Zn<sub>3</sub>Cd<sub>2</sub>SeTe<sub>4</sub> (R3m, #160), under an applied pressure of 2 GPa by DFT (r2SCAN) => lattice constant a 4.326 Å, lattice constant c 53.31 Å, density 5.827 g/cm³, mean distance to the nearest neighbour 2.618 Å, shortest distance from Cd to its first shell of neighbours 2.612 Å, longest distance from Cd to its first shell of neighbours 2.798 Å
Cr3NiSb4 (P-3m1) by DFT (r2SCAN) => lattice constant a 4.029 Å, lattice constant c 11.56 Å, density 7.168 g/cm³, mean distance to the nearest neighbour 2.710 Å
GaInSc<sub>2</sub>Se<sub>6</sub> (R3, #146), ε<sub>biax</sub> = +1% in the (0001) plane by DFT (r2SCAN) => lattice constant a 6.836 Å, lattice constant c 18.12 Å, density 5.083 g/cm³, mean distance to the nearest neighbour 2.628 Å, shortest distance from In to its first shell of neighbours 2.677 Å, longest distance from In to its first shell of neighbours 2.930 Å
MnWSb2 (P-3m1), at 4.5 GPa by DFT (PBE) => lattice constant a 3.887 Å, lattice constant c 5.964 Å, density 10.26 g/cm³, mean distance to the nearest neighbour 2.670 Å, shortest distance from Sb to its first shell of neighbours 2.645 Å, longest distance from Sb to its first shell of neighbours 2.746 Å
Co2WMoO8 (P2), -2.4% uniaxial strain along [100] by DFT (PBE) => lattice constant a 4.537 Å, lattice constant b 5.772 Å, lattice constant c 4.981 Å, density 6.692 g/cm³, mean distance to the nearest neighbour 1.890 Å, shortest distance from Mo to its first shell of neighbours 1.801 Å
MgZnO2 (P3m1), +1.5% uniaxial strain along [11-20] by DFT (PBEsol) => lattice constant a 3.265 Å, lattice constant c 5.102 Å, density 4.246 g/cm³, mean distance to the nearest neighbour 1.976 Å, shortest distance from Zn to its first shell of neighbours 1.983 Å, longest distance from Zn to its first shell of neighbours 1.986 Å
α-LiFeO2-type lithium indium oxide, under an applied pressure of 5 GPa by DFT (PBEsol) => lattice constant a 4.314 Å, lattice constant c 8.930 Å, density 6.146 g/cm³, mean distance to the nearest neighbour 2.158 Å, shortest distance from In to its first shell of neighbours 2.158 Å, longest distance from In to its first shell of neighbours 2.163 Å [experimental value: LiInO2 (I41/amd) at ambient pressure: a = 4.312, c = 9.342 Å (single crystal, diffraction)]
GeSi<sub>2</sub>N<sub>4</sub> (P2<sub>1</sub>/m, #11) by DFT (PBEsol) => lattice constant a 7.742 Å, lattice constant b 2.965 Å, lattice constant c 7.774 Å, density 3.958 g/cm³, mean distance to the nearest neighbour 1.748 Å, β of the conventional cell 119.6 °
wolframite-type manganese molybdate by PBE+U => lattice constant a 4.850 Å, lattice constant b 5.836 Å, lattice constant c 5.041 Å, β of the conventional cell 91.10 °
AlB3N4 (Imm2), at 8 GPa by PBE+D3(BJ) => lattice constant a 2.613 Å, lattice constant b 11.59 Å, lattice constant c 4.677 Å, density 2.707 g/cm³, mean distance to the nearest neighbour 1.488 Å, shortest distance from Al to its first shell of neighbours 1.652 Å
GaBePt<sub>2</sub> (Fm-3m, #225) by DFT (PBEsol) => lattice constant a 5.943 Å, density 14.84 g/cm³, mean distance to the nearest neighbour 2.573 Å
barium titanium oxide (Amm2, #38), ε<sub>biax</sub> = +2.4% in the (100) plane by DFT (PBE) => lattice constant a 3.912 Å, lattice constant b 5.937 Å, lattice constant c 5.991 Å, density 5.566 g/cm³, mean distance to the nearest neighbour 2.051 Å, shortest distance from Ti to its first shell of neighbours 1.831 Å [experimental value: BaTiO3 (Amm2): a = 3.981, b = 5.671, c = 5.69 Å (diffraction, on the paper's own axes); unstrained BaTiO3 (phase II): density 6.02 g/cm³ (calculated density, as from X-ray cell)]